DFT results

compound, symmetry, case, functional, remark, result, measured
magnesium metastannate, P4mm, -, PBE0, -, calculated smallest direct gap 3.642 eV, -
ZrTl6, Fm-3m, -, PBEsol, without LO-TO splitting, top optical phonon 130 cm-1, -
NbW3S4Se4, P-6m2, -, PBEsol+DMFT, -, calculated band gap 0.00 eV, -
rock-salt cadmium monoxide, -, +1% biaxial strain in the (001) plane, PET-OMat-S (machine-learned potential), -, volume 13.8 Å³/atom, unstrained CdO (Fm-3m): volume = 12.94 Å³/atom (diffraction)
In2Pd4Zr3, P-3m1, at 3 GPa, r2SCAN, -, lattice constant a 4.619 Å; lattice constant c 8.751 Å; density 9.540 g/cm³; mean distance to the nearest neighbour 2.743 Å; shortest distance from Zr to its first shell of neighbours 2.754 Å; longest distance from Zr to its first shell of neighbours 3.406 Å, -
CdVF6, Fm-3m, spins alternating (001) planes, LDA+U, doubtful: it includes the strain energy of another functional's geometry, energy relative to the ferromagnetic start -736.2 meV per V atom, -
InLa5Se4, I4/m, -1% uniaxial strain along [110], PBEsol, -, volume 28.5 Å³/atom, -
C4Nb4Zr, I4/m, -, r2SCAN-L, -, density of states within about 0.2 eV of the Fermi level 0.469 states/eV per atom, -
Al2MnRh3, P4/mmm, -, PBEsol, not the ground state, density of states within about 0.2 eV of the Fermi level 0.365 states/eV per atom; spin polarisation near the Fermi level 54.00 %; largest spin moment on one atom 3.642 μB; orbital moment of the most magnetic element 0.014 μB, -
CuNaSe, Cmme, -1% biaxial strain in the (001) plane, PBEsol, -, onset of strong absorption (10 per μm) 2.876 eV; reflectance at 589 nm 21.14 %; refractive index at 589 nm 2.702; extinction coefficient at 589 nm 0.024; refractive index at 193 nm 1.465; extinction coefficient at 193 nm 1.422, -
cadmium(II) selenide, I-43m, on the lattice of HgSe, GW (G0W0@HSE06), -, calculated band gap 2.32 eV, "unstrained CdSe (phase not stated): band gap = 1.74 eV (direct, approximate)"
Br6PtSr, R-3, on the lattice of SrNiBr6, r2SCAN, -, bulk modulus 36 GPa, -
CO2, P42/mnm, -, SevenNet-l3i5+D3(BJ) (machine-learned potential), -, lowest optical phonon at the zone centre (negative if imaginary) 87.85 cm⁻¹, -
Cr3Fe, P6_3/mmc, -, PET-OMat-S (machine-learned potential), without LO-TO splitting, top optical phonon 285 cm-1, -
Al3BInN5, Cm, -, PBEsol, -, mean electron mass 0.32 m_e, -
Sc2MnCuC, P4/mmm, -, LDA, not the ground state; doubtful; without LO-TO splitting, top optical phonon 842 cm-1, -